Simulation summary

compound  symmetry  theory  volume per atom [A^3/atom]  measured
CsZnPbSb  I4/mmm, tetragonal  r2SCAN+rVV10  36  -
LaCuGe3  I4mm, tetragonal  r2SCAN meta-GGA  20  -
HfAl4C4  R3m  r2SCAN meta-GGA  12  -
Ca2YTe3  P-3m1, trigonal  r2SCAN meta-GGA  31  -
ordered HgAs1.5P0.5  Pm, monoclinic  r2SCAN meta-GGA  27  -
Al4GeAs2Se  I-4, tetragonal  r2SCAN meta-GGA  23  -
Cd2ZnTe3  P4_2/mmc, tetragonal  r2SCAN+rVV10  41  -
ordered Ge0.5Si3.5As3  C2/m, monoclinic  r2SCAN meta-GGA  24  -
KBaYS3  C2/m, monoclinic  r2SCAN meta-GGA  28  -
Fe2PtCu  P4/mmm, tetragonal  r2SCAN meta-GGA  13  -
NaZr2N3  P-3m1, trigonal  HSE06 hybrid DFT  13  -
Ti3Ag3C2  R-3m, rhombohedral  r2SCAN meta-GGA  14  -
BeO  P63mc  r2SCAN meta-GGA  7  BeO (P42/mnm): volume 6.97 Å³/atom (diffraction)
LaBi2  P2_1/c, monoclinic  r2SCAN+rVV10  33  -
Cu6Cr3RhMo4O24  C2/c, monoclinic  r2SCAN meta-GGA  10  -
InAl11O17  P6_3/mmc, hexagonal  r2SCAN meta-GGA  11  -
scandium niobate  I4_1md, tetragonal  r2SCAN meta-GGA  12  -
O3-lithium chromium oxide  -  r2SCAN+U  9  volume 8.76 Å³/atom (diffraction)
SrCa3Al4Ge4  P-6m2, hexagonal  r2SCAN meta-GGA  23  -
KP3  R3  r2SCAN meta-GGA  28  -
NiP  Pbca  r2SCAN meta-GGA  12  volume 12.72 Å³/atom (diffraction)
SrLaTiO4  I4mm, tetragonal  SCAN  14  -
SbSiTe3  R-3, rhombohedral  r2SCAN+rVV10  32  -
titania  Pn-3m, cubic  r2SCAN+rVV10  12  TiO2 (P42/mnm): volume 10.40 Å³/atom (diffraction)